Calculated properties

Within MEAM (force field), B2 CoFe (Pm-3m) (at 12 GPa) is found to have a cell volume per atom of 11.1 Å³ per atom. Measurements on CoFe (Pm-3m) at ambient pressure find a volume of 11.66 Å³/atom (diffraction). Within PBE, Cl12 Fe1 Rb4 Sb1 (#123) ((001)-plane biaxial strain: -1%) is found to have a cell volume per atom of 30.8 Å³ per atom. Ba2 Ca1 Nb3 O9 (#65) (-2% strain applied along the [100] axis) was studied in PBEsol, where its cell volume per atom equals 13.1 Å³ per atom. Within PBE+D3(BJ), B1 RbCl is found to have a cell volume per atom of 36.1 Å³ per atom. When it is measured, the volume is 35.63 Å³/atom (diffraction).